Computed values

compound & symmetry & functional & remark & result & experiment \\
\hline
tetragonal AgBa2NRh & P4/mmm & r2SCAN+rVV10 & metallic, and in good metals electrons carry most of the heat & bulk over shear modulus 2.13; longitudinal sound speed 3.94 km/s; transverse sound speed 2.11 km/s; mean sound speed 2.36 km/s; Debye temperature 241 K; minimum lattice thermal conductivity 0.53 W/(m K) & - \\
orthorhombic CsCuK2S2 & Pnnm & r2SCAN+rVV10 & - & field gradient Vzz (S) 4.09 ×10²¹ V/m²; field gradient's asymmetry (S) 0.08; quadrupole coupling size (S) 6.86 MHz; highest NQR line (S) 3.43 MHz & - \\
AgHf2(PO4)3 & R-3c & DFT-HSE06 & - & calculated least direct gap 5.77 eV; calculated band gap with spin-orbit coupling 5.70 eV; calculated least direct gap with spin-orbit coupling 5.70 eV & - \\
triclinic Cu2Mn3NiO24P6 & P1 & r2SCAN+U & - & energy above hull 64 meV/atom; density 3.72 g/cm³ & - \\
rhombohedral Mn3PSe8 & R-3m & r2SCAN+rVV10 & - & magnetic moment 0.00 μB per atom & - \\
Ta4Ni2N & Fd-3m & DFT-r2SCAN & - & elastic constant (C11) 427 GPa; elastic constant (C12) 177 GPa; elastic constant (C44) 127 GPa & - \\
TlHg2InCl4 & P1 & r2SCAN+rVV10 shifted to the HSE06 gap & - & calculated onset above band gap 0.39 eV; onset of direct absorption at 10 per μm 2.94 eV; direct absorption at 589 nm 1.6 per μm; efficiency of an ideal solar cell 0.5 μm thick by direct absorption 16.5 % & - \\
trigonal Br9Cr2Cs3Tl & P-3m1 & r2SCAN+U+rVV10 & - & formation energy -1.41 eV per atom & - \\
monoclinic GaPtSr2 & P2_1/m & DFT-r2SCAN & - & electrons per atom (filled shells, Pt 5d) 9.3; band centre from the Fermi level (filled shells, Pt 5d) -3.10 eV; electrons per atom (filled shells, Ga 4s) 1.6; band centre from the Fermi level (filled shells, Ga 4s) -6.22 eV; electrons per atom (filled shells, Ga 4p) 2.9; band centre from the Fermi level (filled shells, Ga 4p) -1.95 eV & - \\
triclinic Ag2CuN4O12 & P-1 & r2SCAN shifted to the HSE06 gap & - & onset of direct absorption at 1 per μm 3.50 eV; calculated onset above band gap 0.15 eV; onset of direct absorption at 10 per μm 3.63 eV; direct absorption at 589 nm 0.00 per μm; efficiency of an ideal solar cell 0.5 μm thick by direct absorption 1.2 % & - \\
La2YInN & P4/mmm & r2SCAN+rVV10 & - & electrons per atom (filled shells, La 5d) 2.0; band centre from the Fermi level (filled shells, La 5d) -1.92 eV; electrons per atom (filled shells, La 4f) 0.2; band centre from the Fermi level (filled shells, La 4f) -2.08 eV; electrons per atom (filled shells, Y 4d) 1.7; band centre from the Fermi level (filled shells, Y 4d) -1.87 eV & - \\
orthorhombic LaSc4Y & Cmcm & DFT-r2SCAN & - & bulk modulus 44 GPa & - \\
tetragonal NNbTiZr2 & P4/mmm & DFT-r2SCAN & - & field gradient Vzz (Zr) -9.46 ×10²¹ V/m²; field gradient's asymmetry (Zr) 0.14; quadrupole coupling size (Zr) 40.3 MHz; highest NQR line (Zr) 12.0 MHz; field gradient Vzz (Ti) -10.4 ×10²¹ V/m²; field gradient's asymmetry (Ti) 0.00 & - \\
monoclinic Au2F8Ni & P2_1/c & r2SCAN+U & - & gap slope with pressure -36.9 meV/GPa; calculated gap slope with log volume 0.95 eV; calculated least direct gap slope with log volume 0.65 eV; log moment slope with log volume -0.02; hydrostatic bulk modulus 25.7 GPa & - \\
orthorhombic NiSi2Zr & Immm & DFT-r2SCAN & - & plasma frequency 2.42 eV; rms Fermi velocity 3.43 ×10⁵ m/s; resistivity times mean free path 31.9 ×10⁻¹⁶ Ω m²; lowest plasma frequency 1.86 eV; highest plasma frequency 2.86 eV; resistivity times mean free path along best axis 23.2 ×10⁻¹⁶ Ω m² & - \\
orthorhombic NaNpO4 & Cmmm & DFT-r2SCAN & - & mean Bader charge (Na) 0.90 e; mean Bader charge (Np) 2.94 e; mean Bader charge (O) -0.96 e & - \\
tetragonal CaGe6Ru4 & I-42m & DFT-r2SCAN & - & states at the Fermi level 0.29 per eV per atom & - \\
monoclinic Cu2Pd3Sc2 & C2/m & DFT-r2SCAN & - & elastic constant (C46) -5.9 GPa & - \\
tetragonal Al2ScTa & P4/mmm & DFT-r2SCAN & - & mean Bader basin volume (Sc) 12.8 Å³; mean Bader basin volume (Ta) 20.5 Å³; mean Bader basin volume (Al) 18.9 Å³ & - \\
monoclinic Cr2Ge4MgO12 & C2 & r2SCAN+U & - & elastic constant (C44) 56.5 GPa; elastic constant (C55) 79.8 GPa; elastic constant (C66) 88.9 GPa; elastic constant (C15) 21.4 GPa; elastic constant (C25) -15.4 GPa; elastic constant (C35) 0.3 GPa & - \\
orthorhombic PdSSc2 & Cmcm & DFT-r2SCAN & - & mean Bader basin volume (Sc) 11.1 Å³; mean Bader basin volume (Pd) 26.5 Å³; mean Bader basin volume (S) 24.8 Å³ & - \\
orthorhombic CsMoO6P & Fddd & DFT-r2SCAN & - & volume 15.8 Å³ per atom & volume = 15.39 Å³/atom (diffraction) \\
K4H3F & Pm-3m & DFT-HSE06 & - & calculated least direct gap 4.54 eV; calculated band gap with spin-orbit coupling 4.54 eV & - \\
hexagonal Al2In3Zr3 & P-62m & DFT-r2SCAN & - & interband ε2 (0.5 eV) 35; interband ε2 (0.75 eV) 29; interband ε2 (1 eV) 35; interband ε2 (1.25 eV) 27; interband ε2 (1.5 eV) 24; interband ε2 (2 eV) 20 & - \\
monoclinic Au4GaY & P2/m & DFT-r2SCAN & - & permittivity at 633 nm (ε1) -15; permittivity at 633 nm (ε2) 18 & - \\
tetragonal Ag3Bi4MgSr2 & P-4m2 & r2SCAN+rVV10 & - & mean interband ε2 from 800 to 2500 nm 9.5 & - \\
orthorhombic Dy3InS6 & Pnnm & r2SCAN shifted to the HSE06 gap & - & refractive index at long wavelengths 2.67; electronic permittivity 7.12; refractive index at 589 nm 2.89; birefringence at long wavelengths 0.082; birefringence at 589 nm 0.140; onset of direct absorption at 1 per μm 2.42 eV & - \\
Be2(BO3)(OH)·H2O & Cc & r2SCAN+rVV10 & - & calculated least direct gap 6.16 eV & - \\
monoclinic CrNO5Ta2 & C2/m & r2SCAN+U shifted to the HSE06 gap & - & refractive index at long wavelengths 2.38; electronic permittivity 5.67; refractive index at 589 nm 2.48; birefringence at long wavelengths 0.326; birefringence at 589 nm 0.396; Abbe number 17 & - \\
LiCr2TaO6 & R3 & r2SCAN+U & - & magnetic moment 0.00 μB per atom & - \\
monoclinic Hf2NiS4 & Cm & DFT-r2SCAN & - & bulk modulus 80 GPa & - \\
TiBr2F & Immm & r2SCAN+U+rVV10 & - & electrons per atom (filled shells, Ti 3d) 2.2; band centre from the valence band top (filled shells, Ti 3d) -2.33 eV; electrons per atom (filled shells, Br 4p) 5.4; band centre from the valence band top (filled shells, Br 4p) -2.42 eV; electrons per atom (filled shells, F 2p) 5.6; band centre from the valence band top (filled shells, F 2p) -6.25 eV & - \\